First-principles data

crystal, space group, case, experimental value, method, remark, result
SnGeSiN4, "Pm, No. 6", -, -, GGA-PBEsol, doubtful, harmonic mean of the directional hole effective masses 1.940 m₀
Ni9Cu3O16, "P-4m2, No. 115", -, -, PBE+U, -, largest local spin magnetic moment μ_spin 2.020 μB
dipotassium tetrachloroplatinate, "P4/mmm, No. 123", -, -, r²SCAN, -, electron effective mass 0.92 m₀
CuSc, "Cmcm, No. 63", -, -, AM05, -, density of states within about 0.2 eV of the Fermi energy 0.773 states/eV per atom
TaVC2, "P4/mmm, No. 123", at the lattice parameters of TaNbC2, -, PET-OMat-S (machine-learned potential), -, incompressibility 202 GPa
GaAl7N8, "P3m1, No. 156", biaxially strained by -1.5% in the (0001) plane, -, SevenNet-l3i5 (machine-learned potential), -, strain energy per atom 6.814 meV atom⁻¹; average in-plane stress (tensile positive) -6.946 GPa
Hf2Ti3N5, "R-3m, No. 166", biaxially strained by +1% in the (0001) plane, -, GGA-PBE, -, cell volume per atom 10.6 Å³ per atom
tin monocarbide, "P6_3mc, No. 186", under 16 GPa pressure, -, LDA (VWN), -, calculated E_gap 1.44 eV
alpha-MoO3, Pnma, -, "MoO3 (orthorhombic alpha-MoO3, Pnma): smallest direct gap 3.2 eV (nanostructure, diffuse reflectance spectroscopy)", PBE0@PBE, -, calculated min. direct gap 4.949 eV
Ti3Co3Ge2Si, "P-6, No. 174", "+2% (0001) biaxial strain, out-of-plane dimension fixed", -, GGA-PBEsol, -, density of states within about 0.2 eV of the Fermi energy 0.864 states/eV per atom; average in-plane stress (tensile positive) 7.644 GPa
Sc2BGe2, "I4/mmm, No. 139", -, -, SevenNet-0 (machine-learned potential), doubtful: it relaxed to a cell whose proportions differ from the given one's by over 8%, elastic tensor component C44 1.01 GPa; Poisson's ratio (Voigt–Reuss–Hill average) 0.425
MnFe2Pd4Ni5, "P4mm, No. 99", "-3.6% (110) biaxial strain, out-of-plane dimension fixed", -, GGA-PBEsol, -, density of states within about 0.4 eV of the Fermi energy 0.845 states/eV per atom; spin polarization ratio near the Fermi energy -34.66 %; largest local spin magnetic moment μ_spin 3.365 μB; average in-plane stress (tensile positive) -21.25 GPa
B2 RuAl, Pm-3m, +1% biaxial strain in the (001) plane, "unstrained RuAl (Pm-3m): band gap 0 eV (metallic, no gap)", r²SCAN+rVV10, -, calculated E_gap 0.00 eV
Sc3PbB, "Pm-3m, No. 221", under 6 GPa pressure, -, r²SCAN, -, calculated E_gap 0.00 eV
Ge2SeTe, "P4/mmm, No. 123", under 1.5 GPa pressure, "Ge2SeTe (alloy, R3m) at ambient pressure: bulk modulus 43 GPa (synchrotron powder XRD in a diamond anvil cell)", r²SCAN, -, incompressibility 63 GPa
B2NAs, "P3m1, No. 156", -, -, r²SCAN, -, ΔHf 0.12 eV/atom